compound	space group	case	method	remark	result	experiment
Mn2P2As3Cl3	P31m	sheet, 2 layers	DFT-PBEsol	-	density of states within about 0.2 eV of the Fermi level 0.235 states/eV per atom; spin polarisation near the Fermi level 2.63 %; largest spin moment on one atom 3.873 μB	-
Na2O	Fm-3m	(111) surface, 19.2 Å film	HSE06@PBE	-	ionization energy 4.34 eV	-
cesium strontium bismuth antimonide Cs₅Sr₂BiSb₂	I4mm	(100) slab, 12.0 Å thick layer	DFT-PBEsol	doubtful: it includes the strain energy of another functional's geometry	surface energy 0.26 J/m2	-
Ag₂CuNiIn₈ intermetallic	P422	-	DFT-PBE	-	density of states within about 0.4 eV of the Fermi level 0.423 states/eV per atom; energy of mixing from AgCuIn4 and AgNiIn4 in the I422 structure -1.353 meV/atom	-
CsCl-type TiRu	-	-	DFT-PBEsol	doubtful: it includes the strain energy of another functional's geometry	energy of formation -0.73 eV/atom	formation enthalpy -154 kJ/mol (calorimetry)
tantalum phosphide TaP₄	P4/mmm	(101) slab, 10.8 Å thick layer	LDA (VWN)	doubtful: it includes the strain energy of another functional's geometry	surface energy 1.07 J/m2	-
Ga₂SeS	-	two-dimensional structure	MACE-MPA-0 (machine-learned potential)	doubtful: the cell and its end members may not have kept one structure	energy of mixing from GaSe and GaS as such sheets 7.927 meV/atom	-
magnesium zinc cadmium oxide Mg₂ZnCd₃O₆	Cm	-	DFT-r2SCAN	-	mean distance from Zn to its 4 nearest neighbours 1.982 Å; mean distance from Cd to its 4 nearest neighbours 2.199 Å	-
HgZnSeTe	R3m	-	Stillinger-Weber (force field)	-	volume 28.2 Å³/atom	-
Sc₂TiSiO₇	Cm	(010) slab, 8.6 Å thick layer	WC	-	electron affinity 2.53 eV	-
titanium niobium oxide TiNbO₄	Cmmm	(100) slab, 13.2 Å thick layer	optB86b-vdW+U	-	work function 4.84 eV	-
YTh₃ intermetallic	Pm3̄m	V_Th×, periodic cell with 32 atoms	DFT-r2SCAN	-	density of states within about 0.4 eV of the Fermi level 1.502 states/eV per atom	-
CdI2-type MgI2	P-3m1	sheet, 2 layers	LDA (VWN)	-	calculated band gap 3.47 eV	-
Ga6AsSb5	Pmm2	Zn substituting for Ga (site 1 of 4), 1 in 12	DFT-PBEsol	-	lattice constant a 4.260 Å; lattice constant b 12.85 Å; lattice constant c 5.987 Å; mean distance from the doped site to its 4 nearest neighbours 2.589 Å; change in volume per atom -0.865 %	-
cesium iodide CsI₃	Pnma	(001) slab, 15.7 Å thick layer	HSE06@PBE	-	calculated band gap 2.77 eV	bulk CsI3 (Pnma): band gap 1.79 eV (single crystal)
rutile SnO₂	P4₂/mnm	with +3% equibiaxial strain applied parallel to (001)	DFT-PBEsol	-	calculated widest gap near the Fermi level 0.380 eV; calculated gap between filled and empty levels 0.380 eV	unstrained SnO2 (P42/mnm): band gap 3.6 eV (bulk)
tetragonal WO₃	P4/ncc	(100) slab, 7.9 Å thick layer	DFT-PBEsol	-	calculated smallest direct gap 1.668 eV	bulk WO3 (P21/c): smallest direct gap 3.5 eV (direct optical gap, photoelectrochemical)
HfNbCP	P4/mmm	-	PET-OMat-S (machine-learned potential)	-	highest zone-centre vibration of the computed cell 449.8 cm⁻¹	-
HfSSe	P3m1	two-dimensional structure, 2-layer	DFT-PBE	-	electron affinity 5.03 eV	-
TiAsTe	Immm	(100) slab, 3.5 Å thick layer	DFT-PBEsol	doubtful	density of states within about 0.2 eV of the Fermi level 0.324 states/eV per atom	-
Fe₂Ni₃ intermetallic	C2/m	(100) slab, 3.5 Å thick layer	DFT-r2SCAN	-	net moment 1.68 μB/atom	-
Na₄Ag₂SbAs	Amm2	-	revPBE	doubtful: it includes the strain energy of another functional's geometry	energy of formation -0.38 eV/atom	-
Y₃Au₂ intermetallic	-	(100) slab, ≈8-Å-thick layer	DFT-PBE	-	work function 3.45 eV	-
AlB3P2Sb2	Cmm2	Ge substituting for B (next to 2 P and 2 Sb), 1 in 12	DFT-r2SCAN	-	density of states within about 0.4 eV of the Fermi level 0.098 states/eV per atom	-
Cd₃ZnSSe₃	Cm	-	HSE06@PBE	-	calculated band gap 1.57 eV	-
PdPtTeSeS2	-	sheet	RPBE	doubtful	electron affinity 3.59 eV	-
SnSSe	P6₃mc	two-dimensional structure, 1L	PBEsol+D3	doubtful	electron affinity 5.33 eV	-
indium gallium selenide InGaSe₂	-	Pb_In in a sheet, substitution level 1/8	DFT-PBEsol	-	substitution energy 1.28 eV	-
WMoTe4	Pmn21	sheet, 1 layer	PBE+D3(BJ)	-	cleavage energy 0.58 J/m2	-
Ni₂GeSi	P2₁/m	(001) slab, 17.0 Å thick layer	PET-OMat-S (machine-learned potential)	-	surface energy 1.25 J/m2	-
Ga2Al2As3P	Fmm2	-	DFT-PBEsol	-	highest zone-centre vibration of the computed cell 411.4 cm⁻¹; energy of mixing from GaAlP2 and GaAlAs2 in the P-4m2 structure 3.388 meV/atom	-
magnesium carbide MgC₂	I4/mmm	(001) slab, 8.4 Å thick layer	HSE06@PBE	-	calculated band gap 3.98 eV	-